Computed values

* Zn2SiGeSe6 [R3], -1.5% uniaxial strain along [0001]: r²SCAN+rVV10 calculated band-gap energy 0.57 eV
* Mg4SnSe2Te3 [R3m], +1% biaxial strain in the (0001) plane: DFT-HSE06 calculated band-gap energy 0.37 eV
* Mn2CoGa [F-43m], +2.4% biaxial strain in the (001) plane: AM05 calculated band-gap energy 0.00 eV; vs experiment: unstrained Mn2CoGa (F-43m): band gap = 0 eV (metallic, no gap)
* Ta3W [Cmcm]: r²SCAN+rVV10 calculated band-gap energy 0.00 eV
* CdHg2Zn2S5 [I-4m2], on the lattice of CdHg2Zn2Se5: DSH calculated band-gap energy 1.49 eV
* MoTlOCl4 [C2]: vdW-DF-C09 calculated band-gap energy 0.00 eV
* MgCdHg4Te6 [P3m1], +1% biaxial strain in the (0001) plane: DFT-HSE06 calculated band-gap energy 0.39 eV
* ZnIn2SnAs4 [I-42m]: DFT-HSE06 calculated band-gap energy 0.50 eV
* Ga2SeS2 [Imm2]: DD-r²SCANH calculated band-gap energy 2.11 eV
* SnGeO4 [I-4m2], -1.6% biaxial strain in the (001) plane: GW (G₀W₀@r²SCAN) calculated band-gap energy 3.62 eV
* InSbS3 [Pmn21], on the lattice of BiSbS3: DSH (remark: doubtful: a control may not isolate what it is meant to, or may not be quite as described) calculated band-gap energy 1.44 eV
* Sc2AlGa [Amm2]: DFT-HSE06 calculated band-gap energy 0.00 eV
* ScPt6In [P4/mmm]: DFT-HSE06 calculated band-gap energy 0.00 eV
* Si6CGe5 [C2]: optB86b-vdW calculated band-gap energy 0.18 eV
* MgScZr [P3m1]: HSE12 calculated band-gap energy 0.00 eV
* gallium niobate (GaNbO4) [Pnc2]: DFT-PBEsol calculated band-gap energy 3.14 eV